Crystal, Symmetry, Case, Theory, Remark, Calculated Eg [eV], experiment
KMgAlH6, "I4/mmm, tetragonal", -, r²SCAN, -, 2.20, -
YScCl3, "C2/m, monoclinic", -, HSEsol, -, 1.05, -
YAlCO, "P6_3mc, hexagonal", -, r2SCAN+D4, -, 1.68, -
rhombohedral CaUO4, -, -, HSE06, -, 3.80, -
Li2Cr3VO8, P4332, -, r2SCAN+U, -, 1.14, -
BaPbGa2S6, "P1, triclinic", -, HSE06, -, 2.18, -
RbCdAuSe2, "Cmme, orthorhombic", -, r2SCAN+rVV10, -, 2.06, -
SrI2, Pnma, -, HSE06, -, 4.67, -
Mg2Al2SbN5, "Pna2_1, orthorhombic", -, HSE06, -, 3.59, -
Li2CeI6, "P-31m, trigonal", -, r2SCAN+rVV10, -, 0.95, -
FeSbTe, "P2_1/c, monoclinic", -, HSE06, -, 0.00, -
Tb3Ta2B10, "P6/mmm, hexagonal", -, PBE, 4f levels left out, 0.00, -
SbI, "C2/m, monoclinic", -, HSE06, -, 1.34, -
CoAlO2(OH)2, Pmc21, -, HSE06, -, 3.57, -
Ba2SrWO6, "P2_1/c, monoclinic", -, HSE06, -, 4.38, -
pseudobrookite-type CoTi2O5, -, -, r²SCAN, -, 1.30, -
Cs3VO4, "Fmm2, orthorhombic", no spin, r2SCAN+U, -, 4.11, -
SiO2, Fd-3m, -, HSE06, -, 7.16, "SiO2 (quartz, P3121): band gap = 9.0 eV (approximate)"
Sb2O3, "Ama2, orthorhombic", -, PBE, -, 3.45, "Sb2O3 (senarmontite, Fd-3m): band gap = 4.2 eV"
double perovskite Ba2YBiO6, -, -, HSE06, -, 3.84, -
LiBO2, "C222, orthorhombic", -, HSE06, -, 9.07, LiBO2 (P21/c): optical gap = 7.56 eV (vacuum-UV transmission cutoff)
SrSnSe2, "P2_1/m, monoclinic", -, HSE06, -, 0.51, -
Tl2PbO2, "P-3m1, trigonal", -, r2SCAN+rVV10, -, 0.05, -
CsAuClF, "C2/m, monoclinic", -, HSE06, -, 4.55, -
CaCrSiO4, "F222, orthorhombic", -, r2SCAN+rVV10, -, 2.28, -
LaMoN3, "Pna2_1, orthorhombic", -, r2SCAN+rVV10, -, 1.06, -
Mn2FeGe, "Cmcm, orthorhombic", -, r²SCAN, -, 0.00, -
Nb2VC2, "R3m, rhombohedral", -, r²SCAN, -, 0.00, -
Cs3Sb7, "P2_1/m, monoclinic", -, HSE06, -, 1.20, -
KFeBr3, Pnma, -, HSE06, -, 3.98, -
Rb4(O2)3, "R3c, rhombohedral", -, HSE06, -, 0.00, -
TaI2Cl2, Immm, -, r2SCAN+rVV10, -, 0.22, -